With HSE06, we obtain for monoclinic InK₂TlCl₄ (P2/m) a lowest zone-centre optic mode frequency (negative when imaginary) of 26.59 cm-1. With PET-OMAD-S (machine-learned potential), we obtain for orthorhombic Zr₂Lu₃YP₆ (Amm2) ((010) biaxial strain, ε∥ = +1.5%, ε⊥ = 0) an energy difference ΔE with respect to the unstrained lattice of 6.760 meV/atom and a ⟨σ∥⟩ (tension positive) of 3.565 GPa. With r2SCAN, we obtain for trigonal CaSbAsO₆ (P312) a CBM effective mass of 0.43 m_0. With r²SCAN+D3(BJ)-ATM+SOC, we obtain for rhombohedral In₃BiS₂Te₄ (R3m) a DOS within ~0.2 eV of EF of 0.130 states/eV per atom. Calculations on Ti2LiSb3 (P-4m2) with r2SCAN yield a DOS within ~0.2 eV of EF of 0.574 states/eV per atom, an isotropically averaged Drude plasma energy of 2.356 eV, an ab-plane unscreened plasma frequency of 2.634 eV, an unscreened plasma frequency along c of 1.667 eV, a mean ρ0 × λ over crystal directions of 28.44 10⁻¹⁶ Ω m² and an ab-plane ρ × λ of 24.86 10⁻¹⁶ Ω m². Calculations on tetragonal LaTeCl (P4/nmm) with PET-OMAD-S (machine-learned potential) yield a mean atomic volume of 28.1 Å³/atom. With r2SCAN, we obtain for monoclinic PbSn₃Mg₂As₄ (Pm) a speed of sound (longitudinal, polycrystalline) of 3.583 km s⁻¹, a transverse elastic wave velocity in the polycrystal of 2.041 km s⁻¹ and a Debye temperature ΘD from the average sound velocity of 231.3 K. With r2SCAN, we obtain for rhombohedral ZnNaSeH (R3̄m) (-1.5% equibiaxial strain in (112̄0)) (remark: without LO-TO splitting) a top zone-centre optical mode of 1700 cm-1. Calculations on Ag2CdSiSe3Te (Cm) (+3% biaxial strain in the (100) plane) with SOGGA yield a calculated band gap of 0.21 eV. With HSE06, we obtain for monoclinic KHClI (Pm) (at a pressure of 2 GPa) a calculated direct band gap of 4.748 eV. Calculations on tetragonal CuYOSe (P4/nmm) with PET-OMat-S (machine-learned potential) yield a modulus of rigidity (Hill average) of 33.96 GPa, a VRH Young's modulus of 89.22 GPa, a c11 of 168.7 GPa, a c12 of 49.47 GPa, a c13 of 51.19 GPa and a c33 of 99.12 GPa. With AM05, we obtain for rhombohedral Al₅In₂P₄As₃ (R3m) (remark: doubtful: it includes the strain energy of another functional's geometry) a formation energy from the elements of -0.36 eV/atom. With PBEsol, we obtain for orthorhombic In₂Al₂N₂PAs (Pmm2) (remark: without LO-TO splitting) a top zone-centre optical mode of 591 cm-1. Calculations on orthorhombic Ga₆PSb₅ (Pmm2) with PBEsol yield a calculated band gap of 0.00 eV. Calculations on tetragonal NiMoTa₂ (P4/mmm) with PET-OMat-S (machine-learned potential) yield a c44 of 57.37 GPa, a ν (Hill average) of 0.351, a speed of sound (longitudinal, polycrystalline) of 4.685 km s⁻¹, a transverse elastic wave velocity in the polycrystal of 2.246 km s⁻¹ and a Debye temperature ΘD from the average sound velocity of 300.0 K. Calculations on trigonal Sr₃OSe₂ (P3̄m1) with HSE06 yield a calculated band gap of 2.99 eV. With vdW-DF, we obtain for rhombohedral MgTe (R3̄m) (-2% strain applied along the [112̄0] axis) a mean atomic volume of 35.7 Å³/atom. In the lab, unstrained MgTe (P63mc) shows a volume of 33.00 Å³/atom (diffraction). Calculations on rhombohedral AgNaF₆ (R3̄) ([11̄00] axis strained by +2%, remaining dimensions unchanged) with G0W0+BSE yield an Eb (lowest direct exciton) of 3.880 eV. With TASK, we obtain for trigonal Zr₂HfS₃Se₃ (P3m1) a hole effective mass mh* harmonically averaged over directions of 0.410 m_0. Calculations on Cs2TlInCl4 (P2/m) with HSE06 yield a mass density of 3.901 g/cm^3, a mean distance to the closest neighbouring atom of 3.337 Å, a cell parameter a of 8.263 Å, a lattice parameter b of 4.790 Å, a length of lattice vector c of 8.295 Å and a conventional-cell β of 109.6 deg. Calculations on Ba2Cu3Ga (Pmm2) with MACE-MPA-0 (machine-learned potential) yield a mean atomic volume of 26.2 Å³/atom. Calculations on HfTiMnNi (P4mm) with OFR2 yield a mean atomic volume of 14.2 Å³/atom. Calculations on L11 CuPt (R3̄m) (at a pressure of 9 GPa) with HSE06 (remark: without LO-TO splitting) yield a top zone-centre optical mode of 252 cm-1. With r2SCAN, we obtain for trigonal Cu₂ScLaO₄ (P3̄m1) (remark: without LO-TO splitting) a top zone-centre optical mode of 720 cm-1. Calculations on cubic SnCuNiRh (F4̄3m) (at the lattice parameters of RhNiCuGa) with AM05 yield a calculated band gap of 0.00 eV. With LDA, we obtain for tetragonal CuAuCa₄ (I422) ((001) biaxial strain, ε∥ = +2%, ε⊥ = 0) a DOS within ~0.2 eV of EF of 0.754 states/eV per atom. Calculations on BeCd2HgTe4 (I-42m) with GAM yield a transverse elastic wave velocity in the polycrystal of 1.667 km s⁻¹ and a Debye temperature ΘD from the average sound velocity of 170.2 K. Calculations on tetragonal NbGaSr₂O₆ (I4/m) with PBEsol (remark: doubtful) yield a hole effective mass mh* harmonically averaged over directions of 1.683 m_0. With PET-OMAD-S (machine-learned potential), we obtain for Ba2AuP (R3m) a lowest zone-centre optic mode frequency (negative when imaginary) of 52.63 cm-1, a lattice thermal conductivity (κxx + κyy + κzz)/3 at 300 K of 0.776 W/mK, a κph(300 K) perpendicular to the c axis of 0.803 W/mK, a c-axis phonon thermal conductivity κph at T = 300 K of 0.722 W/mK and a directionally averaged lattice thermal conductivity at 300 K without isotope scattering of 0.776 W/mK. Calculations on monoclinic GdSiO (C2/m) (+2% strain applied along the [112̄0] axis) with SCAN+rVV10 yield a net magnetization of 0.00 μB per atom. Calculations on monoclinic Al₃GaP₃Sb (Cm) with r²SCAN-L yield a CBM effective mass of 0.19 m_0. With r²SCAN+SOC, we obtain for EuTi2Ir2 (I4/mmm) (on the lattice of CaTi2Ir2) a DOS within ~0.2 eV of EF of 1.131 states/eV per atom, a largest local magnetic moment (spin contribution) of 6.420 Bohr magnetons and a largest orbital moment magnitude on any atom of 0.445 Bohr magnetons.